Computed values

Within optB88-vdW, LuSbO3 (R3m) is found to have a CBM effective mass of 0.69 m_e.
Within r2SCANh, Zn<sub>4</sub>SiGe<sub>3</sub>O<sub>12</sub> (Cm) (biaxial ε<sub>∥</sub> = +3%, (010) plane) is found to have a calculated E<sub>g</sub> of 4.28 eV.
Within LAK, Ti<sub>8</sub>CoIr (P2<sub>1</sub>/m) is found to have an electronic DOS in a window of about ±0.4 eV centered on the Fermi energy of 1.116 states/eV per atom.
Within PBEsol, Mg<sub>4</sub>MnSe<sub>4</sub>Te (I-4) is found to have a hole eff. mass (directional harmonic avg.) of 0.488 m_e, a G<sub>H</sub> of 13.63 GPa, a VRH Young's modulus of 37.25 GPa, an elastic constant C<sub>11</sub> of 61.71 GPa, an elastic constant C<sub>12</sub> of 36.82 GPa and an elastic constant C<sub>13</sub> of 41.18 GPa.
Within HISS, Mn<sub>2</sub>Ni<sub>4</sub>PtPd (Pmmm) (biaxial ε<sub>∥</sub> = +2.25%, (001) plane) is found to have an electronic DOS in a window of about ±0.2 eV centered on the Fermi energy of 0.221 states/eV per atom, a spin polarization near the Fermi level of -27.32 % and a largest local spin magnetic moment μ<sub>spin</sub> of 4.448 μB.
Within HSE06, Sn<sub>5</sub>C<sub>4</sub>O (Immm) (biaxial ε<sub>∥</sub> = +3%, (001) plane) is found to have a calculated E<sub>g</sub> of 0.00 eV.
In<sub>2</sub>BPAs<sub>2</sub> (Imm2) was studied in r2SCAN, where its unit-cell parameter a equals 3.848 Å, its lattice parameter b equals 3.900 Å, its c lattice constant equals 17.65 Å, its density equals 5.281 g cm⁻³ and its avg. NN distance r<sub>NN</sub> equals 2.376 Å.
Ba<sub>2</sub>Zn<sub>2</sub>Sn (C2/c) was studied in r2SCAN, where its mean atomic volume equals 30.7 Å³/atom.
Within r2SCAN, Cs<sub>2</sub>NiTeO<sub>6</sub> (P-3m1) (using the Cs<sub>2</sub>PdTeO<sub>6</sub> cell parameters) is found to have a bulk elastic modulus of 31 GPa.
Within PBEsol, Pd<sub>4</sub>Ni<sub>3</sub>Ga (I4/mmm) (remark: doubtful) is found to have a spin-orbit-induced magnetic anisotropy energy (positive for an easy axis) of 0.003 meV atom⁻¹ and a magnetocrystalline anisotropy energy density (positive for an easy axis) of 0.031 MJ/m³.
As<sub>2</sub>S<sub>2</sub>Se (R-3m) (biaxial ε<sub>∥</sub> = +1.5%, (0001) plane) was studied in r2SCAN, where its hole eff. mass (directional harmonic avg.) equals 0.589 m_e.
plutonium (P2<sub>1</sub>/m) was studied in OFR2 (remark: doubtful), where its mean atomic volume equals 17.2 Å³/atom. When Pu (Fm-3m) is measured, the volume is 24.89 Å³/atom (diffraction).
L12 ZrAl3 (Pm-3m) was studied in SevenNet-l3i5 (machine-learned potential), where its mean atomic volume equals 17.3 Å³/atom. Experimentally, ZrAl3 (I4/mmm) has a volume of 17.34 Å³/atom (diffraction).
Within r2SCAN, LaY2B6 (R-3m) (+3% biaxial strain in the (0001) plane, other dimensions held) is found to have an avg. NN distance r<sub>NN</sub> of 2.131 Å, a distance from yttrium to the closest atom in its first coordination shell of 2.792 Å and a longest Y bond length in the first coordination shell of 2.799 Å.
Within PBEsol, Ir2PtAl3 (Cmmm) (remark: doubtful: the average over energy may be far from the value at the Fermi level itself, and can even change the other way) is found to have an electronic DOS in a window of about ±0.2 eV centered on the Fermi energy of 0.193 states/eV per atom.
Sc<sub>5</sub>RhAu<sub>4</sub> (P4/mmm) was studied in r2SCAN, where its heat of formation equals -0.91 eV/atom.